orthorhombic rhodium germanide / DFT-r2SCAN / lattice constant a: 5.654 Å / lattice constant b: 3.331 Å / lattice constant c: 6.417 Å [measured: a = 5.7, b = 3.25, c = 6.48 Å (diffraction, on the paper's own axes)]
triclinic InGa7As8 [P1, No. 1], Si(As) (site 5 of 8), 1 in every 16 substituted / DFT-PBEsol / lattice constant a: 4.007 Å / lattice constant b: 7.750 Å / lattice constant c: 12.59 Å / mean distance from the doped site to its 4 nearest neighbours: 2.417 Å / change in volume per atom: -0.314 %
SnGe2SiO8 [P2] / DFT-PBEsol / lattice constant a: 4.372 Å / lattice constant b: 5.377 Å / lattice constant c: 4.851 Å
hexagonal TaNbN2 [P-6m2, No. 187] / DFT-PBEsol / lattice constant a: 2.930 Å / lattice constant c: 5.732 Å / density: 11.76 g/cm³ / mean distance to the nearest neighbour: 2.215 Å / shortest distance between two atoms: 2.213 Å